| Crystal | Symmetry | expt. | Theory | Remark | Formation enthalpy [eV per atom] |
|---|---|---|---|---|---|
| BaV2O6 | C222 | formation enthalpy -2280 kJ/mol (298 K, thermochemical tables) | WC | doubtful: it includes the strain energy of another functional's geometry | -2.6 |